DFT results

GGA-PBEsol gives NbSi$_2$Ti (Immm) (-3.6% strain applied along the [010] axis) a V/N of 14.6 Å3/atom.

GGA-PBE predicts that τ-AlMn (P4/mmm) has an incompressibility of 131 GPa.

SevenNet-0 (machine-learned potential) predicts that Mg$_3$O$_8$Si$_2$Zn (R$\bar{3}$m) has a lowest q = 0 optical phonon frequency ν$_{opt}$ (minus sign if imaginary) of 132.0 cm⁻¹.

PET-OMat-S (machine-learned potential) gives Ag$_2$Pt$_3$Ru$_5$ (Cmmm) a V/N of 15.0 Å3/atom.

PBE+rVV10L predicts that CoFeMn$_2$ (P4/mmm) has a V/N of 11.2 Å3/atom.

LDA gives PPtSiTi (P4/nmm) a calculated band gap of 0.00 eV.

In the lab, unstrained AlTi3 (P63/mmc) shows a density of 4.2 g/cm³. In the lab, unstrained AlTi3 (α2, D0_19, P63/mmc) shows a = 5.782, c = 4.629 Å. r²SCAN gives D019 AlTi$_3$ (-0.5% strain applied along the [0001] axis) a cell length a of 5.759 Å, a c of 4.602 Å, a density ρ of 4.286 g/cm3, an average nearest-neighbor distance of 2.818 Å, a minimum first-shell distance around Ti of 2.817 Å and a longest Ti–neighbour distance in the first coordination sphere of 2.942 Å.

GGA-PBEsol predicts that schiavinatoite (BNbO$_4$) (remark: without LO-TO splitting) has a highest optical phonon frequency at Γ of 976 cm⁻¹.

When CNb (Fm-3m) is measured, the volume is 11.16 Å³/atom (diffraction). GGA-PBE predicts that rock-salt CNb (Fm$\bar{3}$m) has a V/N of 11.2 Å3/atom.

LDA predicts that VTiCN (P4/mmm) has a heat of formation of -1.24 eV/atom.

GGA-PBEsol predicts that CoMgO$_2$ (Pmc2$_1$) ((001) biaxial strain, ε = -1.5%) has a V/N of 11.4 Å3/atom.

GGA-PBEsol predicts that O$_4$SiTi (P6$_3$mc) ((0001) biaxial strain, ε = +0.5%) has a cell length a of 5.638 Å, a c of 9.092 Å, a density ρ of 1.857 g/cm3, an average nearest-neighbor distance of 1.663 Å, a minimum first-shell distance around O of 1.636 Å and a longest O–neighbour distance in the first coordination sphere of 1.804 Å.

r²SCAN predicts that CGe$_3$ (P2$_1$/m) has a N(E) within ~0.2 eV of E$_F$ of 0.154 states/eV per atom.

GW (G0W0 from PBE) gives SSeSn$_2$ (Pmn2$_1$) ((010) biaxial strain, ε = +2%) a calculated lowest direct bandgap of 1.312 eV.

r²SCAN predicts that MnP-type AsFe (+2.4% biaxial (010) strain at constant perpendicular cell length) has a magnetic moment of 0.00 μ_B/atom.

GGA-PBEsol gives NbO$_6$Sr$_2$Ti (P4/mmm) ((110) biaxial strain, ε = +2.4%) a V/N of 12.9 Å3/atom.

SCAN gives NaTiNBr (R3m) a calculated band gap of 0.00 eV.

GFN1-xTB (tight binding) gives AlGaInP$_3$ (P3m1) a V/N of 23.2 Å3/atom.

PBE+D3(BJ) predicts that Ga4Se3S (P3m1) (+2% biaxial strain in the (0001) plane, other dimensions held) has a calculated lowest direct bandgap of 0.571 eV.

LDA gives Co$_2$NiSi$_6$ (I4/mmm) a N(E) within ~0.2 eV of E$_F$ of 0.258 states/eV per atom.

GGA-PBEsol gives GaInN$_4$Y$_2$ (R3m) (remark: doubtful) a mean electronic dielectric constant ε$_∞$ of 10.12 and a zero-frequency electronic refractive index (directional average) of 3.182.

r2SCAN+rVV10 predicts that Fe$_2$Si$_3$ (P$\bar{4}$c2) (remark: doubtful: it includes the strain energy of another functional's geometry) has a heat of formation of -0.21 eV/atom.

GGA-PBE gives Nb$_2$O$_5$ (Pmmn) ((001) biaxial strain, ε = +1.2%) (remark: doubtful) an E$_{strained}$ − E$_{unstrained}$ of 4.763 meV per atom.

GGA-PBEsol gives CaGaGeH (P3m1) a calculated lowest direct bandgap of 0.667 eV.

In the lab, BiScO3 (C2) at ambient pressure shows a volume of 13.73 Å³/atom (diffraction). rev-vdW-DF2 predicts that BiScO3 (P4mm) (at 2 GPa) has a V/N of 14.2 Å3/atom.

PBE+D3(BJ) gives STeW (P1) a heat of formation of -0.48 eV/atom.

HSE06@PBE gives F$_3$Lu (P$\bar{3}$m1) (-3.6% axial strain along [0001] at fixed cross-section) a calculated lowest direct bandgap of 10.07 eV.

GGA-PBEsol predicts that O$_4$TiV (Pc) has a V/N of 10.1 Å3/atom.

In the lab, MnTe (P63/mmc) shows a volume of 25.70 Å³/atom (300 K, diffraction). GGA-PBEsol predicts that MnTe (Fm$\bar{3}$m) has a V/N of 21.8 Å3/atom.

PBE+D3(BJ) gives SSeW (P3m1) (+1.5% strain applied along the [11$\bar{2}$0] axis) a harmonic mean of the directional hole effective masses of 0.719 m0.

MACE-MPA-0 (machine-learned potential) predicts that In4PAs3 (R3m) has an elastic stiffness constant C$_{44}$ of 19.23 GPa, a polycrystalline Poisson's ratio ν (Hill average) of 0.326, an empirically estimated Vickers hardness of 3.364 GPa, a longitudinal sound speed in the polycrystalline material of 4.097 km/s, an aggregate shear-wave velocity V$_S$ of 2.083 km/s and a Debye characteristic temperature from elastic data of 226.4 K.

EAM (force field) gives hcp Ru (P6$_3$/mmc) ((0001) biaxial strain, ε = -0.5%) (remark: without LO-TO splitting) a highest optical phonon frequency at Γ of 320 cm⁻¹.